Cu2Te3Ti in Imm2, no. 44
functional: r²SCAN
V/N: 27.2 Å³ per atom
experimental value: Cu2Te3Ti (C2/m): volume = 23.34 Å³/atom (diffraction)

OV in Pmmn, no. 59
functional: r2SCAN+U+rVV10
formation energy per atom: -2.15 eV per atom
experimental value: OV (face-centred cubic, Fm-3m): formation enthalpy = -431.8 kJ/mol (298 K)

Cr2Mg5O7 in P3m1, no. 156
functional: r2SCAN+U
formation energy per atom: -2.63 eV per atom

AsBeNaNi2 in P4/nmm, no. 129
functional: PET-OMat, harmonic (on a structure that the potential relaxed and DFT didn't)
minimum optical mode frequency at Γ from a machine-learning force field (MLFF, imaginary modes negative): 91 cm^-1
ML-potential frequency of the top Gamma-point phonon excluding the LO shift: 455 cm^-1
minimum phonon frequency over cell-doubling q-points with a machine-learned interatomic potential (negative values denote imaginary frequencies): 31 cm^-1
most negative phonon frequency (MLIP, 0 if no imaginary modes): 0 cm^-1
phonon ω_max (MLIP): 457 cm^-1
average phonon frequency from a machine-learning interatomic potential: 227 cm^-1